Benchmark for Pr2Co6Al19 (C2/m)

Volume
- calculated, r2SCAN: 15.49 Å³/atom
- expt.: 15.78 Å³/atom (diffraction)